DFT results

## tetragonal Mn-Fe-Co compound Mn$_{2}$FeCo (P4mm, No. 99), (110)-plane biaxial strain: -1.5%
GGA-PBEsol results
magnetic moment: 1.68 μ_B/atom

## monoclinic Li$_{4}$TiCO$_{6}$ (C2, No. 5), (001)-plane biaxial strain: -2%
r²SCAN results
remark: doubtful
direction-averaged hole mass m$_{h}$ (harmonic mean): 2.247 m_e

## tetragonal SnSi$_{2}$ (tin silicide) (I4/mmm, No. 139)
GGA-PBE results
mean density of states in a window of roughly ±0.2 eV centred on E$_{F}$: 0.469 states/eV per atom
mean Fermi velocity ⟨v$_{F}$⟩: 11.80 10⁵ m/s
energy relative to the I$\bar{4}$m2 phase: 234.0 meV atom⁻¹

## orthorhombic WMoO$_{6}$ (tungsten molybdenum oxide) (Pmm2, No. 25)
PBE0@PBE results
calculated E$_{g}$^dir: 2.922 eV

## ScSbSeTe2 (P21/m), -3% biaxial strain in the (001) plane
HSE results
calculated E$_{g}$^dir: 1.499 eV

## tetragonal SiGe (I$\bar{4}$m2, No. 119), ε_[110] = +2%, uniaxial
GFN1-xTB (tight binding) results
V/N: 23.2 Å³/atom

## monoclinic CoNi$_{3}$Si$_{4}$ (cobalt nickel silicide) (Pm, No. 6)
PET-OMat-S (machine-learned potential) results
V/N: 12.0 Å³/atom

## gallium(III) antimonide, same cell size and shape as InSb
LDA results
remark: without LO-TO splitting
maximum zone-center phonon frequency (no LO-TO splitting): 178 cm-1
measured: unstrained GaSb (zinc blende, F-43m): highest zone-centre phonon 225.6 cm⁻¹ (Raman scattering)